Simulation summary

Crystal, Symmetry, Case, Functional, Remark, Calculated E_gap [eV], measured
YBiSbO₄Br, #139, -, HSE06@PBE, -, 1.85, -
sinoite (disilicon dinitride oxide), -, "-4.5% (010) biaxial strain, out-of-plane dimension fixed", PBE0@PBE, -, 8.01, -
TiGe, #216, -, GW (G₀W₀@LDA), "doubtful: the step to a band edge, which was taken from another method's bands, may not hold here", 0.35, -
Li₄In₃GaSe₈, #160, ε_biax = -0.5% in the (0001) plane, PBE0@PBE, -, 1.64, -
lead monosulfide (PbS), #186, -, HSE06, -, 0.57, PbS (phase not stated): band gap 0.41 eV (bulk value)
Sn₃SSe₅, #146, ε_biax = -0.75% in the (0001) plane, HSE06@PBE, -, 1.11, "unstrained Sn3SSe5 (alloy, P-3m1): optical gap 1.41 eV (300 K, piezoreflectance)"
cubic perovskite caesium magnesium fluoride, -, -, GW (G₀W₀@PBE), -, 10.58, -
HfTiVN₃, #156, ε_biax = +0.8% in the (101̄0) plane, WC, -, 0.00, -
LuSi₂NbO₈, #119, "+3.6% (100) biaxial strain, out-of-plane dimension fixed", PBE, -, 2.54, -
CaSn₂ZnSe₄, #99, at 2 GPa, r2SCAN+rVV10, -, 0.00, -
half-Heusler ScNiSb, F-43m, -, GW (G₀W₀@PBE), -, 0.76, band gap 0.38 eV (Arrhenius fit of resistivity)
Ge₂ZrHfO₆, #38, at the lattice parameters of Ge₂ZrTiO₆, SCAN, -, 2.74, -
PtReS₄, #10, -, r2SCAN, -, 0.00, -
defect chalcopyrite zinc selenogallate, -, ε_biax = -1% in the (001) plane, HSE06@PBE, -, 2.41, "unstrained ZnGa2Se4 (defect chalcopyrite, I-4): band gap 2.2 eV (298 K, approximate)"
Ga₂SeS, #187, -1% [11̄00] uniaxial strain, GLLB-SC, -, 2.02, -
GaAlAs₂, #156, ε_biax = -1% in the (0001) plane, HSE06@PBE, -, 1.55, -